First-principles data

tetragonal MgLaZnIn<sub>2</sub> in I-4m2 / GGA-PBEsol / volume: 24.0 Å³/atom
tetragonal BaAgSeF in P4/nmm, +1% uniaxial strain along [100] / GGA-PBEsol / volume: 21.5 Å³/atom
trigonal Pt<sub>7</sub>Ni<sub>2</sub> in P-31m, at 5 GPa / BEEF-vdW / volume: 14.7 Å³/atom
orthorhombic ZrNbN<sub>2</sub> in Pmma / r²SCAN / volume: 11.3 Å³/atom
TaPd2 in Cmcm / SevenNet-0 (machine-learned potential) / volume: 16.1 Å³/atom [experiment: TaPd2 (Immm): volume 15.36 Å³/atom (diffraction)]
Ta2Si in I4/mcm, +2.4% uniaxial strain along [100] / HSE / volume: 16.1 Å³/atom
trigonal InGaBP<sub>3</sub> in P3m1 / PET-OMat-S+D3(BJ) (machine-learned potential) / volume: 18.8 Å³/atom
Ca3NbVO8 in Cm / HSE / volume: 14.0 Å³/atom
orthorhombic BaSr<sub>2</sub>CaSe<sub>4</sub> in Cmmm, -1.5% biaxial strain in the (010) plane / GGA-PBEsol / volume: 29.1 Å³/atom
wurtzite MgTe in P6<sub>3</sub>mc / PET-OMat-S (machine-learned potential) / volume: 34.5 Å³/atom [experiment: volume 32.42 Å³/atom (diffraction)]
tetragonal Hf<sub>5</sub>NbPd<sub>2</sub> in I4/mmm / HSE12 (remark: doubtful: it relaxed to a cell whose proportions differ from the given one's by over 8%) / volume: 19.8 Å³/atom
orthorhombic CoSi in Immm / MACE-MPA-0 (machine-learned potential) / volume: 11.3 Å³/atom
rhombohedral InAl<sub>4</sub>PAs<sub>4</sub> in R3m, -1.5% uniaxial strain along [0001] / GGA-PBEsol / volume: 23.1 Å³/atom
tetragonal Sn<sub>2</sub>C in I-4m2 / GGA-PBEsol / volume: 21.5 Å³/atom
rhombohedral InAl<sub>4</sub>As<sub>4</sub>Sb in R3m / LDA / volume: 24.8 Å³/atom
monoclinic Ba<sub>3</sub>Sr<sub>5</sub>Sn<sub>16</sub> in Pm / r²SCAN / volume: 35.1 Å³/atom
orthorhombic In<sub>2</sub>SnO<sub>5</sub> in Cmcm / r²SCAN / volume: 14.1 Å³/atom
tetragonal PbSn<sub>4</sub>SeTe<sub>4</sub> in I4mm, +3% biaxial strain in the (100) plane / LDA / volume: 31.3 Å³/atom
rhombohedral NaGaO<sub>2</sub> in R-3m / LDA / volume: 9.9 Å³/atom [experiment: NaGaO2 (Pna21): volume 13.12 Å³/atom (diffraction)]
2H-WSe<sub>2</sub>, -2% uniaxial strain along [0001] / r²SCAN+D3(BJ) / volume: 20.2 Å³/atom [experiment: unstrained WSe2 (P63/mmc): volume 20.15 Å³/atom (diffraction)]
tetragonal TaNbWZn in I4/mmm / r²SCAN / volume: 16.4 Å³/atom
ZnCd2HgS3Se in Pm / HSE12s / volume: 24.9 Å³/atom
triclinic W<sub>4</sub>Se<sub>5</sub>STe<sub>2</sub> in P1 / HSE06+D3(BJ) / volume: 19.8 Å³/atom
tetragonal SrCaSe<sub>6</sub> in P-4 / GGA-PBEsol / volume: 23.6 Å³/atom